{"compound": "AgCu3O2", "space_group": "Cmce", "system": "+1% uniaxial strain along [100]", "method": "WC", "theoretical direct band gap [eV]": 0.477}
{"compound": "HgZnSTe", "space_group": "P3m1", "system": "+1.5% biaxial strain in the (0001) plane", "method": "DFT (PBEsol)", "total energy per atom referenced to zero strain [meV atom⁻¹]": 3.417, "average in-plane stress (tensile positive) [GPa]": 1.476}
{"compound": "Hf3TiN4", "space_group": "Cmmm", "system": "-2% biaxial strain in the (100) plane", "method": "r2SCAN meta-GGA", "a [Å]": 6.381, "lattice parameter b [Å]": 8.737, "lattice parameter c [Å]": 3.096, "theoretical density [g/cm^3]": 12.30, "average nearest-neighbour interatomic distance [Å]": 2.180, "minimum first-shell distance around Hf [Å]": 2.184}
{"compound": "Cd4HgTe5", "space_group": "Imm2", "method": "mBJ", "theoretical direct band gap [eV]": 1.214, "expt.": "Cd4HgTe5 (alloy, F-43m): band gap 1.05 eV (300 K, optical transmission)"}
{"compound": "InGa2Sb3", "space_group": "C2221", "method": "DFT (PBEsol)", "formation energy per atom [eV/atom]": -0.10}
{"compound": "InGa3Al2N6", "space_group": "P3m1", "system": "-1.5% biaxial strain in the (0001) plane", "method": "DFT (PBEsol)", "volume per atom [Å³/atom]": 11.4}
{"compound": "Sc3InN4", "space_group": "Cmmm", "system": "+2.4% biaxial strain in the (001) plane", "method": "PET-OMat-S (machine-learned potential)", "volume per atom [Å³/atom]": 12.3}
{"compound": "1T-platinum diselenide", "space_group": "P-3m1", "method": "DFT-LDA", "formation energy per atom [eV/atom]": -0.42}
{"compound": "SnSiC2", "space_group": "P3m1", "system": "-2.25% biaxial strain in the (0001) plane, other dimensions held", "method": "RPBE+D3", "theoretical bandgap [eV]": 1.54}
{"compound": "hafnium trisulfide (HfS3)", "space_group": "P2_1/m", "method": "PBE+D3(BJ)", "minimum first-shell distance around S [Å]": 2.087, "largest S–ligand distance in the first coordination shell [Å]": 2.679}
{"compound": "hexagonal zinc selenide", "method": "DFT (PBEsol)", "volume per atom [Å³/atom]": 22.4, "expt.": "volume 22.39 Å³/atom (diffraction)"}
{"compound": "orthorhombic indium monosulfide", "system": "started as Pnnm", "method": "DFT-LDA", "Debye temperature (elastic) [K]": 236.8}
{"compound": "Fe2CoPd", "space_group": "P4/mmm", "system": "-4.5% biaxial strain in the (001) plane, other dimensions held", "method": "DFT (PBEsol)", "mean density of states in a window of roughly ±0.2 eV centred on E_F [states/eV per atom]": 0.855, "average v_F [10⁵ m/s]": 3.126, "spin polarization near the Fermi level [%]": -56.10, "largest single-site spin moment (m_max) [Bohr magnetons]": 2.722}
{"compound": "InGaAl2Sb4", "space_group": "P3m1", "system": "-3% biaxial strain in the (0001) plane, other dimensions held", "method": "PET-MAD-S 1.6 (machine-learned potential)", "remark": "without LO-TO splitting", "highest Γ-point phonon frequency [1/cm]": 339}
{"compound": "AuSnTeSe", "space_group": "R3m", "method": "PET-OMat-S (machine-learned potential)", "lowest zone-center optical phonon frequency (negative if imaginary) [1/cm]": 64.14}
{"compound": "Sn2SSe", "system": "sheet, on the lattice of Ge2SSe", "method": "LAK", "electron affinity χ [eV]": 3.01}
{"compound": "InGa2AlO6", "space_group": "R3", "system": "+3% biaxial strain in the (0001) plane", "method": "SevenNet-0 (machine-learned potential)", "total energy per atom referenced to zero strain [meV atom⁻¹]": 21.99, "average in-plane stress (tensile positive) [GPa]": 10.95}
{"compound": "SnMoSe4", "system": "sheet", "method": "DFT (PBE)", "E_vac − E_F [eV]": 5.30}
{"compound": "Sc3YB2N6", "space_group": "Cm", "system": "-2% biaxial strain in the (100) plane", "method": "DFT (PBEsol)", "total energy per atom referenced to zero strain [meV atom⁻¹]": 7.319, "average in-plane stress (tensile positive) [GPa]": -4.007}
{"compound": "calcium hexaboride (CaB6)", "space_group": "Pm-3m", "system": "-2.25% uniaxial strain along [001], other dimensions held", "method": "DFT-LDA", "total energy per atom referenced to zero strain [meV atom⁻¹]": 7.351, "uniaxial stress σ (positive in tension) [GPa]": -10.88}
{"compound": "YTaO4", "space_group": "Cmmm", "method": "SevenNet-l3i5 (machine-learned potential)", "G_H [GPa]": 72.32, "VRH Young's modulus [GPa]": 190.3, "VRH Poisson's ratio": 0.315, "polycrystalline longitudinal sound velocity [km/s]": 6.297, "transverse acoustic velocity v_T in polycrystalline form [km/s]": 3.270, "Debye temperature (elastic) [K]": 455.8, "expt.": "YTaO4 (P2/c): Young's modulus 182 GPa (film, nanoindentation)"}
{"compound": "zinc germanium nitride (ZnGeN2)", "space_group": "R3m", "system": "+1% uniaxial strain along [0001]", "method": "MACE-MPA-0+D3(BJ) (machine-learned potential)", "volume per atom [Å³/atom]": 11.9, "expt.": "unstrained ZnGeN2 (Pna21): volume 11.40 Å³/atom (diffraction)"}
{"compound": "Ti4Pt3PdSi8", "space_group": "Pm", "method": "r2SCAN meta-GGA", "mean density of states in a window of roughly ±0.4 eV centred on E_F [states/eV per atom]": 0.504}
{"compound": "RbGaCuN2", "space_group": "P-4m2", "method": "DFT (PBE)", "mean density of states in a window of roughly ±0.2 eV centred on E_F [states/eV per atom]": 0.780}
{"compound": "La2RuAlO6", "space_group": "P4/mmm", "method": "DFT (PBE)", "net spin moment [μ_B/atom]": 0.06}
{"compound": "ZrSn3S8", "space_group": "R-3m", "system": "-1% uniaxial strain along [0001]", "method": "DFT (PBE)", "avg. transverse strain ε_T [%]": 0.193}
{"compound": "Sr2CrN3", "space_group": "P-1", "system": "at 6 GPa", "method": "HSEsol", "theoretical bandgap [eV]": 1.84}
{"compound": "Pt3CoB4", "space_group": "Pm", "method": "PW91", "theoretical bandgap [eV]": 0.00}
{"compound": "hafnium silicate (HfSiO4)", "space_group": "F-43m", "method": "rev-vdW-DF2", "B_0 [GPa]": 108}
{"compound": "lithium tantalate (LiTaO3)", "space_group": "Cmcm", "method": "DFT-LDA", "formation energy per atom [eV/atom]": -2.82, "expt.": "LiTaO3 (rhombohedral, R3c): formation enthalpy -1416 kJ/mol (powder, 298 K, oxide melt solution calorimetry with thermochemical cycle)"}
{"compound": "Sc2AlN3", "space_group": "Immm", "method": "DFT-LDA", "remark": "doubtful", "electron effective mass m* [m0]": 0.28}
{"compound": "Ti2CrPt", "space_group": "Fm-3m", "system": "on the lattice of Ti2MoPt", "method": "LDA (VWN)", "net spin moment [μ_B/atom]": 0.00}